Simulation summary

When Hf2 Nb1 O6 [P21/c, #14] (non-spin-polarized) is calculated with r2SCAN, the formation energy is -3.4 eV atom⁻¹.

Measurements on LiAsSe2 (Cc) find a band gap of 1.11 eV (powder). When LiAsSe2 [Cc] is calculated with an optimally tuned hybrid with spin-orbit coupling, the theoretical VBM–CBM gap is 1.2 eV.

We ran r2SCAN on the (100) surface of Ca2 F12 Li2 Nd1 Y1 [P1, #1] and found that its E_surf is 0.7 J/m2.

We ran r2SCAN+rVV10 on Mg1 Mo2 Se6 W1 [P-1, #2] and found that its volume per atom is 20 Å^3/atom.